DFT results

Crystal	Space group	System	Theory	Remark	Result	experiment
Sr3Ca5Hf4O16	C2	gap: G0W0, wavelength: 589, thickness: 500	an independent-particle absorption spectrum (r2SCAN, shifted to G0W0's gap)	-	calculated optical absorption edge minus bandgap 0.33 eV; index of refraction n for 589 nm light 1.82; birefringence at 589 nm 0.011	-
ZrS2Cl2	P-1	-	an optimally tuned hybrid with spin-orbit coupling	-	calculated band gap 2.99 eV	-
CsSiHS	P2_1/m	-	r2SCAN+rVV10	-	ρ 3.17 g/cm³; decomposition energy ΔEd (compound minus competing phases) 25 meV atom⁻¹; cohesive energy 3.53 eV per atom	-
K3BO3	P2_1/c	-	r2SCAN+rVV10	-	calculated band gap 3.70 eV	-
NdTmSiO5	P2_1/c	-	r2SCAN	-	ρ 6.77 g/cm³; decomposition energy ΔEd (compound minus competing phases) 2 meV atom⁻¹	-
caustic soda	Cmc2_1	-	r2SCAN+rVV10	-	calculated Eg (freestanding monolayer) 3.41 eV	-
LaThIr2	Pmmn	-	PBE	-	formation energy from the elements -0.85 eV per atom	-
Al24Ga12N36:Mg	-	-	VASP (PBE+U)	-	level position in the gap, Et − E_VBM 0.5892 eV; nonradiative hole capture barrier 0.0104 eV; log10 of the capture coefficient for holes -4.40 cm³/s; peak temperature in the DLTS spectrum 233 K	-
pseudowollastonite (CaSiO3)	C2/c	-	r2SCAN	-	ρ 2.92 g/cm³; decomposition energy ΔEd (compound minus competing phases) 17 meV atom⁻¹; cohesive energy 6.31 eV per atom	CaSiO3 (wollastonite, P-1): density = 2.85 g/cm³ (given as specific gravity)
neutral charge state of VV in 3C-SiC	-	-	VASP (PBE, k-mesh)	-	zero-phonon energy E_ZPL 1.008 eV; Huang–Rhys parameter S 1.17; Stark dipole Δμz -1.33 D	-
Y2GaI2	R-3m	-	optB86b-vdW	-	calculated band gap 0.00 eV	-
H3C–Si(NH)–O–Si(O)–OCH3 surface dimer at a strain of +2%	-	-	r2SCAN ΔSCF with a full core hole	-	N 1s BE shift -1.53 eV; ΔEB(Si 2p) of the right atom 2.19 eV	-
TbCo2Ge2	I4/mmm	-	r2SCAN	-	volume per atom 15.8 Å^3/atom	volume = 15.99 Å³/atom (diffraction)
CdGeI3	P-31m	(10-12) surface	r2SCAN+D4	perhaps lowered by a distortion	surface energy σ 0.11 J/m²	-
H/Ge2/H at 1.5% tensile strain and an electron density of 1.6×10¹³ cm⁻²	-	-	our DFT code (LDA, rigid bands)	-	ΔEg (Stark) -8 meV; Vg 1.64 V; capacitance equivalent thickness 1.99 nm	-
Si:Ga (N_Ga = 10^19.85 cm⁻³, T_growth = 950 °C)	-	-	VASP (PBEsol with hybrid band edges)	-	log10 of the p-type carrier density in 1/cm³ 19.85; acceptor level above the valence band maximum 0.0431 eV; supersaturation Δμ 0.130 eV	-
LaOs2P2	I4/mmm	-	PBE	-	formation energy from the elements -0.78 eV per atom	-
TlZrTeSe	P3m1	(0001) surface	r2SCAN+rVV10	-	surface energy σ 0.30 J/m²	-
Hf2N2IBr	P2_1/m	-	r2SCAN+D4	-	exfoliation energy per unit area 11.9 meV/Å^2	-
Rb2ZnSnTe4	I-42m	-	HSE06	-	calculated band gap 1.44 eV	-
PbMg(BO3)2	R-3	-	r2SCAN+rVV10	-	m*_DOS,e 1.08 m₀; electron effective mass in the lightest direction 0.70 m₀; maximum directional electron effective mass 3.17 m₀; interband spacing to the next-higher band at the electron band edge 4.81 eV; hole density-of-states effective mass 17.82 m₀; effective hole mass mh* along the direction of smallest mass 2.44 m₀	-
SrBeSi	P6_3/mmc	-	PBE	-	magnetic moment per atom 0.00 Bohr magnetons per atom	-
Si: silicon with 2 P added and 1 Si removed, structure 40f293	-	-	r2SCAN	-	E_rel (start = 0) -0.58 eV	-
Na7O2Cl3	I4/mmm	-	r2SCAN	-	volume per atom 18.8 Å^3/atom	-